Task: estimate the r2SCAN, harmonic result for Pr7Ni8AlBi8 in F-43m.
Answer: lowest zone-center optical phonon frequency from r2SCAN (imaginary modes shown as negative) 42 cm⁻¹, largest vibrational wavenumber at the Brillouin-zone centre (r2SCAN, LO shift omitted) 225 cm⁻¹, r2SCAN frequency of the softest cell-doubling mode (imaginary shown as negative) 22 cm⁻¹, r2SCAN most negative phonon frequency (0 if no imaginary modes) 0 cm⁻¹, highest phonon frequency calculated with r2SCAN 231 cm⁻¹ and mean phonon wavenumber at the r²SCAN level 117 cm⁻¹

Task: estimate the r2SCAN, harmonic result for orthorhombic SnWO4.
Answer: lowest zone-center optical phonon frequency from r2SCAN (imaginary modes shown as negative) -10 cm⁻¹, largest vibrational wavenumber at the Brillouin-zone centre (r2SCAN, LO shift omitted) 974 cm⁻¹, r2SCAN frequency of the softest cell-doubling mode (imaginary shown as negative) 25 cm⁻¹, r2SCAN most negative phonon frequency (0 if no imaginary modes) -10 cm⁻¹ and highest phonon frequency calculated with r2SCAN 974 cm⁻¹
Experiment gives it a highest zone-centre phonon of 778 cm⁻¹ (powder, micro-Raman spectroscopy).

Q: What does r2SCAN, harmonic give for Bi15ScV16O64 in I-4m2?
A: The lowest zone-center optical phonon frequency from r2SCAN (imaginary modes shown as negative) is 34 cm⁻¹, the largest vibrational wavenumber at the Brillouin-zone centre (r2SCAN, LO shift omitted) is 915 cm⁻¹, the r2SCAN frequency of the softest cell-doubling mode (imaginary shown as negative) is 25 cm⁻¹, the r2SCAN most negative phonon frequency (0 if no imaginary modes) is 0 cm⁻¹, the highest phonon frequency calculated with r2SCAN is 933 cm⁻¹ and the mean phonon wavenumber at the r²SCAN level is 345 cm⁻¹.